Q: What does HSE06 give for neutral interstitial gallium in hexagonal YCo3Ga2 (P6/mmm, #191) (36-atom cell, from the pure elements) (remark: doubtful: it includes the strain energy of another functional's geometry)?
A: The E_form is 1.07 eV.

Task: estimate the HSE06 result for tetragonal ordered FeSi0.5Ge0.5 (P4/mmm, #123) (remark: doubtful: it includes the strain energy of another functional's geometry).
Answer: mixing energy relative to FeSi and FeGe in the Pm-3m structure 44.66 meV atom⁻¹

Q: What does r²SCAN give for the (11-20) surface of BaMnWO6 (P312) (7.6 Å film)?
A: The ionisation energy is 6.04 eV.

Q: What does PBEsol give for tetragonal ScTiVIr2 (I-4m2, #119) (remark: doubtful: it relaxed to a cell whose proportions differ from the given one's by over 8%)?
A: The compression modulus is 178 GPa.

Q: What does LDA give for a neutral H interstitial in YRuP (P-62m) (27-atom cell)?
A: The D(E) averaged from about 0.4 eV below to about 0.4 eV above EF is 0.371 states/eV per atom.

Q: What does HISS give for neutral interstitial arsenic in monoclinic In6PAs2Sb3 (Cm, #8) (24-atom cell) (remark: doubtful: the moment doesn't fit the electron count, so bands are partly filled on this k-mesh)?
A: The calculated energy of the lowest unoccupied state relative to the highest occupied state is 0.000 eV, the net spin magnetic moment per cell is 0.500 μB and the maximum local spin moment is 0.247 μB.

Q: What does BEEF-vdW give for a neutral vacant aluminum site (site 2 of 5) in monoclinic Pt3Cu2Al10 (C2/m, #12) (45-atom cell) (remark: doubtful: the k-mesh, or the interpolation on it, may be too coarse)?
A: The D(E) averaged from about 0.4 eV below to about 0.4 eV above EF is 0.369 states/eV per atom.

Task: estimate the r²SCAN+D3(BJ)-ATM result for the hexagonal Y4SnC2Bi (11-20) surface (P-6m2, #187) (9.0 Å film).
Answer: electron work function 2.67 eV

Q: What does rev-vdW-DF2 give for the orthorhombic YAl (0 0 1) surface (Cmcm, #63) (4.4 Å film)?
A: The electron work function is 3.55 eV.

Task: estimate the AM05 result for a neutral platinum-on-silver antisite defect in orthorhombic PtAgCuAl3 (Pmm2, #25) (24-atom cell).
Answer: D(E) averaged from about 0.4 eV below to about 0.4 eV above EF 0.393 states/eV per atom

Task: estimate the BEEF-vdW result for rhombohedral MgLuAlO4 (R3m, #160).
Answer: calculated band-gap energy 4.01 eV

Q: What does HSE06 give for a nanosheet of monoclinic NiBi2F8 (C2/m, #12) (2 layers) (remark: not the ground state)?
A: The calculated band-gap energy is 5.37 eV.

Q: What does HISS give for the thortveitite-type Ca2As2O7 (1 1 0) surface (11.1 Å film) (remark: doubtful: the cells may differ in a second way, such as a distortion that only some of them made, so their differences needn't come from the stated change)?
A: The electron affinity χ is 1.84 eV.

Q: What does r²SCAN give for the tetragonal Zr4TiIn3 (1 0 0) surface (I4/mmm, #139) (6.5 Å film)?
A: The ⟨dNN⟩ is 3.014 Å, the slab thickness d between the centres of the outermost atoms is 4.568 Å and the minimum distance between any two atoms is 2.931 Å.

Q: What does rev-vdW-DF2 give for a neutral rhenium-on-tungsten antisite defect in orthorhombic W2MoReS8 (Imm2, #44) (24-atom cell, from the pure elements) (remark: doubtful: it includes the strain energy of another functional's geometry)?
A: The E_form is 1.70 eV.

Q: What does r²SCAN give for the orthorhombic RbAuSe (1 0 0) surface (Cmcm, #63) (6.8 Å film)?
A: The ionisation energy is 4.59 eV.

Task: estimate the HSE06 result for monoclinic La2PtGa (P2_1/m, #11).
Answer: D(E) averaged from about 0.4 eV below to about 0.4 eV above EF 0.718 states/eV per atom

Task: estimate the r²SCAN result for the hexagonal TaNbInC (11-20) surface (P-6m2, #187) (4.7 Å film).
Answer: D(E) averaged from about 0.2 eV below to about 0.2 eV above EF 0.447 states/eV per atom

Task: estimate the GW (G0W0@HSE06) result for tetragonal ordered RbMg0.5Zn0.5F3 (P4/mmm, #123).
Answer: calculated maximum gap around the Fermi energy 10.19 eV and calculated energy of the lowest unoccupied state relative to the highest occupied state 10.19 eV

Q: What does PBEsol give for a (110) slab of TiAg2Al (about 8 Å thick, with W for the outermost Ti)?
A: The electron work function is 4.54 eV.

Task: estimate the HSE06+D3(BJ) result for monoclinic Te2AsPS (C2/m, #12).
Answer: calculated band-gap energy 0.80 eV

Q: What does HSEsol give for monoclinic ordered Cs0.5Rb0.5SbS2 (C2, #5)?
A: The electron effective mass m* is 0.64 m₀.

Q: What does HSE06 give for a ruthenium-for-tantalum substitution (6-fold site) in orthorhombic LiSrHTa2O7 (Ama2, #40) (25% Ru) (remark: doubtful: differences from other cells or methods may come from unequal k-meshes, smearings or other settings)?
A: The maximum local spin moment is 1.751 μB.

Q: What does HSE06 give for the cubic Mn3Co (1 1 0) surface (Fm-3m, #225) (4.0 Å film)?
A: The net spin moment is 3.81 μ_B/atom.

Task: estimate the PBEsol result for hexagonal RuZn2Si (P6_3/mmc, #194).
Answer: Hill shear modulus 53.56 GPa, Young's modulus (Voigt–Reuss–Hill average) 143.8 GPa, stiffness matrix element C11 248.0 GPa, stiffness matrix element C12 175.4 GPa, stiffness matrix element C13 84.27 GPa and stiffness matrix element C33 212.3 GPa

Q: What does r²SCAN+rVV10 give for hexagonal Mg2NiSi (P6_3/mmc, #194)?
A: The D(E) averaged from about 0.4 eV below to about 0.4 eV above EF is 0.285 states/eV per atom.

Task: estimate the LDA result for monoclinic Ga3Al3NAs5 (Pm, #6).
Answer: D(E) averaged from about 0.4 eV below to about 0.4 eV above EF 0.033 states/eV per atom

In the lab, YbMnSb2 (orthorhombic Pnma) shows an ordered moment of 3.17 μB (single crystal, for Mn, single-crystal neutron diffraction).
Task: estimate the PBEsol+SOC result for tetragonal YbMnSb2 (P4/nmm, #129) (remark: 4f levels left out; 4f moments left out).
Answer: maximum local spin moment 3.514 μB and maximum magnitude of the site-projected orbital moment 0.050 μB

Task: estimate the LDA result for rhombohedral Li2TlAsI6 (R-3, #148) (remark: doubtful: it includes the strain energy of another functional's geometry).
Answer: E_form -0.96 eV per atom

Q: What does PBEsol give for the (0001) surface of Sc4Pd2Al (R-3m) (14.7 Å film)?
A: The γ_surf is 1.01 J m-2.

Q: What does r²SCAN give for the (100) surface of SrCuPtGe2 (I-4m2) (8.6 Å film)?
A: The electron work function is 3.82 eV.

Task: estimate the SCAN result for Sc6Ge2N (Fm-3m).
Answer: D(E) averaged from about 0.4 eV below to about 0.4 eV above EF 0.987 states/eV per atom